Calculated properties

When ZrNbSiC [P-6m2] is calculated with r2SCAN, the calculated Eg is 0.00 eV. When PbGe2S2Se [Cmc21] (on the lattice of PbSn2S2Se) is calculated with DD-r2SCANH, the calculated Eg is 2.03 eV. We ran HISS on Zr5Zn [P-62m] (+2.25% shear strain between [1-100] and [11-20]) and found that its calculated Eg is 0.00 eV. When Mg3BN3 [P4/mmm] (at 4 GPa) is calculated with HSE06, the calculated Eg is 1.32 eV. We ran GW (G₀W₀@HSE06) on Ba3In2O6 [I4/mmm, #139] and found that its calculated Eg is 2.27 eV. In experiments on Ba3In2O6 (I4/mmm), the band gap is 2.8 eV (tetragonal, powder). We ran PBEsol on 1T-NiTe2 [P-3m1] and found that its calculated Eg is 0.00 eV. Experiment gives it a band gap of 0 eV (a metal, no gap). When Hf3SeS2 [Cmcm, #63] is calculated with LDA, the calculated Eg is 0.00 eV. When SrVF6 [R-3m, #166] (+2% (11-20) biaxial strain) is calculated with revTPSS, the calculated Eg is 0.43 eV. When ordered Sn0.125Si0.875 [R3, #146] (fixed GeSi7 cell) is calculated with r2SCAN, the calculated Eg is 0.00 eV. When RbNaZn2As2 [P-3m1] is calculated with HSE06, the calculated Eg is 1.19 eV. When SrIn2O4 [C2] is calculated with r2SCAN+D3(BJ), the calculated Eg is 1.80 eV. Measurements on SrIn2O4 (tunnel structure, Pnma) find a band gap of 3.6 eV. When SrV2O6 [C2/m] (on the lattice of CaV2O6) is calculated with r2SCAN, the calculated Eg is 3.36 eV.